DFT results

1. RbIBr6 (space group P-1): r2SCAN (remark: doubtful) electron effective mass 0.91 m_e
2. Ir3Ni (space group P4/mmm): PBEsol+DMFT largest long-lived d-shell local moment in the paramagnetic state 0.145 μB, largest unscreened (instantaneous) d-shell local moment 1.060 μB, mass enhancement m*/m 1.188
3. ZrAl2BaO6 (space group P4/mmm): LAK volume per atom 10.7 Å3/atom
4. MgHg3STe3 (space group Pmm2): PBEsol volume per atom 31.4 Å3/atom
5. Pt2ZrSe6 (space group C2/m): rev-vdW-DF2 theoretical E_g^dir 0.472 eV
6. ZnAu2SiS3Te (space group Cm), cell parameters taken from Au2CdSiS3Te: HSE06 theoretical VBM–CBM gap 1.00 eV
7. TlSe-type thallium indium sulfide (space group I4/mcm): PBEsol frequency of the lowest Γ-point optical mode (negative values denote imaginary frequencies) 13.07 cm^-1
8. In4SrBaO8 (space group P1): r2SCAN (remark: doubtful: it includes the strain energy of another functional's geometry) E_f -2.10 eV/atom
9. Ag2CaSi2 (space group I4/mmm), +2.4% biaxial strain parallel to (100): r2SCAN theoretical VBM–CBM gap 0.00 eV
10. VHfO4 (space group P-42_1m), cell parameters taken from HfNbO4: LDA+U net magnetization 0.17 μ_B/atom
11. Pd3Rh2 (space group R-3m), ε_[1-100] = +1.6%, uniaxial: r2SCAN density of states within about 0.2 eV of the Fermi energy 1.651 states/eV per atom, total energy per atom referenced to zero strain 2.325 meV/atom, tension-positive uniaxial stress 3.391 GPa
12. Nb6PbO16 (space group Amm2): r2SCAN volume per atom 13.0 Å3/atom
13. γ-molybdenum monocarbide: MACE-MPA-0 (machine-learned potential) E_f -0.08 eV/atom; vs experiment: formation enthalpy = -8.4 kJ/mol (simple hexagonal, 298 K)
14. TaLuS4 (space group P2/m), cell parameters taken from ScTaS4: rVV10 arithmetic mean of the Voigt and Reuss shear moduli 28.38 GPa, modulus of elasticity (Hill average) 71.19 GPa, ν_H 0.254
15. Re4Ta3Si (space group Pmmm): r2SCAN+rVV10 density of states within about 0.2 eV of the Fermi energy 0.484 states/eV per atom
16. HgCd2S3 (space group P3m1): r2SCAN+D4 volume per atom 25.4 Å3/atom
17. Al2Cu2AgIr3 (space group Pmmm): PBEsol (remark: without LO-TO splitting) top zone-centre optical mode 379 cm^-1
18. InCuOTe (space group P4/nmm): BEEF-vdW E_f -0.58 eV/atom
19. Ru2Mn (space group P-3m1): HSE06 (remark: not the ground state) density of states within about 0.2 eV of the Fermi energy 0.769 states/eV per atom, spin polarization P close to the Fermi level -29.88 %, maximum local spin moment 3.856 μB
20. lithium hexafluorohafnate (space group P-31m), at p = 3 GPa: r2SCAN frequency of the lowest Γ-point optical mode (negative values denote imaginary frequencies) 151.6 cm^-1, average high-frequency dielectric constant 2.261, n_avg (long-wavelength limit, mean over directions) 1.504, birefringence n_∥ − n_⊥ relative to the optic axis 0.006
21. Au2LuLaO6 (space group R32), cell parameters taken from LaLuCu2O6: PBEsol theoretical VBM–CBM gap 0.00 eV
22. cubic double perovskite TaBiBa2O6, at p = 5 GPa: revTPSS hole effective mass m_h* harmonically averaged over directions 0.349 m_e
23. FePd5Sb (space group P4/mmm), -2.25% uniaxial strain along [110], other dimensions held: MACE-MPA-0 (machine-learned potential) total energy per atom referenced to zero strain 6.043 meV/atom, tension-positive uniaxial stress -5.364 GPa
24. disilver oxide (space group Fd-3m): r2SCAN+rVV10 volume per atom 34.8 Å3/atom; vs experiment: Ag2O (Pn-3m): volume = 17.98 Å³/atom (diffraction)
25. Ni6NAsBi2 (space group Fm-3m): MACE-MPA-0 (machine-learned potential) volume per atom 15.0 Å3/atom
26. Al2Mo2Ti (space group P4/mbm), -3.6% biaxial strain parallel to (110): HSEsol theoretical VBM–CBM gap 0.00 eV
27. CuAu-ordered CuInS2 (space group P-4m2), +1.6% biaxial strain in the (001) plane, other dimensions held: LDA total energy per atom referenced to zero strain 5.575 meV/atom, average in-plane normal stress (+ tensile, − compressive) 2.691 GPa
28. Ga5Ni2RhRu2 (space group R-3m), ε_[0001] = -1%, uniaxial: PET-OMat-S (machine-learned potential) total energy per atom referenced to zero strain 0.827 meV/atom, tension-positive uniaxial stress -2.017 GPa
29. GaAlOs4La4 (space group C2): HSE06 E_f -0.26 eV/atom
30. Hf2NbFe4Ge4 (space group Immm): MACE-MPA-0 (machine-learned potential) frequency of the lowest Γ-point optical mode (negative values denote imaginary frequencies) 60.34 cm^-1
31. NiPdCo2Fe4 (space group Amm2): r2SCAN (remark: doubtful: it relaxed to a cell whose proportions differ from the given one's by over 8%) net magnetization 2.14 μ_B/atom
32. RuScRb2O6 (space group Fm-3m), cell parameters taken from K2ScRuO6: MACE-MPA-0 (machine-learned potential) arithmetic mean of the Voigt and Reuss shear moduli 75.36 GPa, modulus of elasticity (Hill average) 193.2 GPa, elastic stiffness constant C11 264.9 GPa, elastic stiffness constant C12 88.75 GPa, elastic stiffness constant C44 67.90 GPa, ν_H 0.282